DFT results

[LAK] monoclinic As2 K3 S8 Sm1 in C2/c, #15: lattice constant a = 10.456 Å, lattice constant b = 19.023 Å, lattice constant c = 8.810 Å, cell angle β = 116.29 degrees
[HSE06] CsYCdSe3 in Cmcm: calculated least direct gap = 3.10 eV; vs measured: optical gap = 2.54 eV (for light along the 11.1 Å axis, at an unstated temperature, by optical absorption, on a single crystal)
[RPBE] AgAlTe2 in I-42d: volume = 33 Å³/atom; vs measured: volume = 29.31 Å³/atom (diffraction)
[PBE+D3] hexagonal Ba3 O9 Sb2 Zn1 in P63/mmc, #194: lattice constant a = 5.873 Å, lattice constant c = 14.565 Å; vs measured: a = 5.854, c = 14.45 Å (diffraction)
[vdW-DF2] 3R-ZrCl2: calculated least direct gap = 1.32 eV
[revTPSS] eitelite Na2Mg(CO3)2: elastic constant C33 = 91.0 GPa, elastic constant C44 = 22.0 GPa, elastic constant C66 = 63.7 GPa
[optB88-vdW] awaruite (FeNi3): elastic constant C33 = 280 GPa, elastic constant C44 = 123 GPa, elastic constant C66 = 123 GPa; vs measured: C44 = 124 GPa (298 K)
[PBEsol] cubic Be1 Te1 in F-43m, #216, geometry optimized with r2SCAN (remark: on the structure from r²SCAN, of the electrons alone, at long wavelengths): refractive index = 2.74, birefringence = 0.000; vs measured: refractive index = 2.65 (at 589 nm)
[AM05] MnGeP2 in I-42d (remark: in its own antiferromagnetic order): net moment = 0.0 μB/atom
[LDA] chalcopyrite ZnSnP2 in I-42d, #122: highest phonon at Γ with LO-TO splitting = 358 cm⁻¹
[PBE0] monazite NdPO4 (remark: 4f levels left out): calculated least direct gap = 8.32 eV
[r2SCAN] alpha-Al: lattice constant a = 3.987 Å; vs measured: a = 4.05 Å (fcc)
[PBE0] hexagonal Ag1 Ge1 Yb1 in P-62m, #189: lattice constant a = 7.128 Å, lattice constant c = 4.407 Å; vs measured: a = 7.05, c = 4.14 Å (ZrNiAl type, 298 K)
[PBE0] orthorhombic PdS2 in Pbca: energy of formation = -0.4 eV/atom; vs measured: formation enthalpy = -0.27 eV per atom (give or take 0.044, at 298 K)
[HSE06+D3] wolframite-type MgWO4 in P2/c, #13: energy of formation = -2.5 eV/atom; vs measured: formation enthalpy = -345.2 kcal/mol, or -2.495 eV/atom (298 K)
[PBEsol, Reuss's bound at 300 K, on the crystal relaxed again in that] cubic B6 Ce1 in Pm-3m, #221: bulk modulus = 169 GPa; vs measured: bulk modulus = 168 GPa (single crystal, 200 K, ultrasonic)